DFT results

Cd1 O6 Sn2 Sr1 (R3) | MACE-MPA-0 (machine-learned potential) | volume 14.4 Å³/atom
S1 Se1 Sn1 (C2/m), -2.25% strain applied along the [010] axis | PBE+D3 | calculated band gap 0.65 eV; vs measured: S1 Se1 Sn1 (alloy, P-3m1): band gap = 1.59 eV (nanostructure, diffuse reflectance)
ordered Hf0.25Zr0.5Ti0.25N (Pmm2) | PET-MAD-S 1.6 (machine-learned potential) | volume 11.3 Å³/atom
Ge3 Pb1 Se4 (Pm), -1.5% (001) biaxial strain | DFT-LDA | energy relative to the unstrained cell 3.153 meV/atom | mean in-plane stress, positive in tension -1.461 GPa
F3 Rb1 V1 (Pm-3m) | DFT (PBE) | energy of formation -2.61 eV/atom
C1 N3 Ti4 (R-3m) | DFT (PBEsol) | volume 9.5 Å³/atom
ordered Mg0.25Cd0.75S0.5Se0.5 (Cm), -2% (001) biaxial strain | DFT (PBEsol) | volume 25.5 Å³/atom
SrPbCrNbO6 (F-43m), -2.25% biaxial strain in the (001) plane | PET-OMat-S (machine-learned potential) | volume 12.6 Å³/atom
Mo1 S2 Se2 Sn1 (P3m1) | optB86b-vdW | density of states within about 0.2 eV of the Fermi level 0.256 states/eV per atom
Hf1 O6 Si1 Sn1 (P2), -2% (001) biaxial strain | HSE06@PBE | calculated smallest direct gap 5.190 eV
Ti3C2Si MAX phase | PET-OMAD-S (machine-learned potential) | elastic constant C44 161.3 GPa | Poisson's ratio (Hill average) 0.207 | longitudinal speed of sound in a polycrystal 8.805 km/s | transverse speed of sound in a polycrystal 5.350 km/s | elastic Debye temperature 774.2 K; vs measured: Poisson's ratio = 0.2, longitudinal speed of sound = 9.142 km/s (polycrystal, ultrasonic pulse-echo), transverse speed of sound = 5.613 km/s (polycrystal, ultrasonic pulse-echo), Debye temperature = 813 K (312 MAX phase, from elastic constants)
ordered MoS0.5Se1.5, two-dimensional structure, in-plane strain: +1.5%, biaxial | PBE+rVV10L (remark: doubtful) | ionization energy 5.39 eV